Simulation summary

When intermetallic Hf₂Ti₂Al₃ (P6/mmm) is calculated with r2SCAN, the 300 K lattice-scattering resistivity in the basal plane is 40.42 μΩ-cm, the ρc (phonon-limited, 300 K) is 13.08 μΩ-cm, the total EPC strength λ is 0.217 and the electron mean free path λ (300 K) is 9.262 nm. We ran N12 on W₂MoS₅Te (P3m1) (remark: doubtful: the gap is so narrow that the bands may be inverted) and found that its hole eff. mass (directional harmonic avg.) is 1.073 m₀. We ran rVV10 on intermetallic HfPd₂Au (I4/mmm) and found that its formation energy per atom is -0.72 eV atom⁻¹. We ran HSE06 on HgAl₄As₄Se (R3m) (with the lattice vectors of HgGa₄As₄Se) and found that its computed bandgap energy is 1.89 eV. We ran G0W0+BSE on KLaCs₂I₆ (potassium lanthanum cesium iodide) (R3) (remark: doubtful) and found that its binding energy E_bind of the lowest momentum-direct exciton is 1.642 eV, its optical gap (lowest bright exciton) is 4.346 eV and its refractive index at λ = 589 nm from the Bethe–Salpeter equation is 1.796. When intermetallic VMo₃Cu₄Al₄ (I4mm) (pressurized to 4 GPa) is calculated with r2SCAN, the computed bandgap energy is 0.00 eV. When cesium zirconium chloride (P3̄m1) is calculated with HSE12+SOC (remark: without LO-TO splitting), the ω_max(Γ) is 323 cm-1. When K₃Ag₂AuCl₆ (potassium silver gold chloride) (C2/m) is calculated with RS-DDH, the computed direct gap Eg,dir is 7.169 eV. We ran r2SCAN+D3(BJ) on NaBrF₂ (P6₃/mmc) and found that its volume per atom is 17.7 Å^3/atom. When NaSeO4 (P-1) is calculated with MACE-MPA-0 (machine-learned potential), the minimum optical phonon frequency ω_min at the Γ point (imaginary modes negative) is 77.05 cm-1. When Ge₃Si₆C (Cm) (uniaxially strained by +1.5% along [001]) is calculated with r2SCAN, the volume per atom is 19.0 Å^3/atom. We ran HSE06 on TiNH (F4̄3m) and found that its formation energy per atom is -0.93 eV atom⁻¹. We ran r2SCAN on Y2OH4 (R-3m) and found that its hole eff. mass (directional harmonic avg.) is 0.135 m₀. We ran PBEsol on LiYAuAl (F-43m) and found that its modulus of rigidity (Hill average) is 45.47 GPa, its Hill Young's modulus EH is 116.5 GPa, its elastic stiffness constant C11 is 132.6 GPa, its elastic stiffness constant C12 is 66.24 GPa and its elastic stiffness constant C44 is 56.17 GPa. When intermetallic LaMgNi₂Ga₂ (C2/m) is calculated with HSE12s, the computed bandgap energy is 0.00 eV. We ran r2SCAN on MgAl₂GeO₆ (R3) (remark: without LO-TO splitting) and found that its ω_max(Γ) is 741 cm-1. When SrSiO3 (Pm-3m) (+3% uniaxial strain along [110], other dimensions held) is calculated with r2SCAN+rVV10, the computed bandgap energy is 3.25 eV. When intermetallic TaW₂Mo (Pm) is calculated with PBEsol, the formation energy per atom is -0.09 eV atom⁻¹. We ran HSE06 on ZnGaAl (F-43m) and found that its elastic stiffness constant C44 is 27.81 GPa, its polycrystalline Poisson's ratio ν (Hill average) is 0.363, its vL (polycrystal) is 4.242 km s⁻¹, its vt (polycrystal) is 1.966 km s⁻¹ and its Debye temperature from elastic constants is 251.0 K. We ran r2SCAN on intermetallic MnPt₂Ga (P4/mmm) (remark: not the ground state) and found that its volume per atom is 14.7 Å^3/atom. When D019 WIr₃ (P6₃/mmc) is calculated with PBEsol, the volume per atom is 14.3 Å^3/atom. As measured, WIr3 (P63/mmc) has a volume of 14.35 Å³/atom (diffraction). We ran PBEsol on TiNbTaC₃ (titanium niobium tantalum carbide) (Imm2) and found that its minimum optical phonon frequency ω_min at the Γ point (imaginary modes negative) is 168.9 cm-1, its total EPC strength λ is 0.554 and its electron mean free path λ (300 K) is 5.923 nm. We ran PBEsol on NaBaAs (sodium barium arsenide) (P6₃/mmc) and found that its volume per atom is 29.9 Å^3/atom. We ran r2SCAN+SOC on intermetallic CaIrGa₃ (I4mm) (with the lattice vectors of CaIrSn₃) (remark: doubtful: a control may not isolate what it is meant to, or may not be quite as described) and found that its mean density of states in a window of roughly ±0.2 eV centred on EF is 0.461 states/eV per atom. When chalcopyrite zinc silicon nitride is calculated with HSE06 (remark: doubtful: it includes the strain energy of another functional's geometry), the formation energy per atom is -0.87 eV atom⁻¹. When intermetallic Rh₂CuAl (Fm3̄m) is calculated with PET-OMat-S (machine-learned potential), the formation energy per atom is -0.53 eV atom⁻¹. When intermetallic Ti₂WAl₉ (Fmmm) is calculated with BEEF-vdW, the formation energy per atom is -0.35 eV atom⁻¹. We ran LDA on V₄InZnC₂ (vanadium indium zinc carbide) (P6̄m2) and found that its mean density of states in a window of roughly ±0.2 eV centred on EF is 0.488 states/eV per atom. We ran r2SCAN on Ta₃Ge₄Si₂ (C222) and found that its computed bandgap energy is 0.00 eV. When Ru3Al5 (P2/m) is calculated with PBEsol, the Debye temperature from elastic constants is 416.5 K. When Si3C (R3m) is calculated with HSE06, the computed bandgap energy is 0.00 eV. When 1T-palladium diselenide (pressurized to 4 GPa) is calculated with HSE06+D3(BJ) (remark: without LO-TO splitting), the ω_max(Γ) is 256 cm-1. In experiments on PdSe2 (orthorhombic puckered pentagonal layered, Pbca) at ambient pressure, the highest zone-centre phonon is 271.5 cm⁻¹ (300 K, Raman).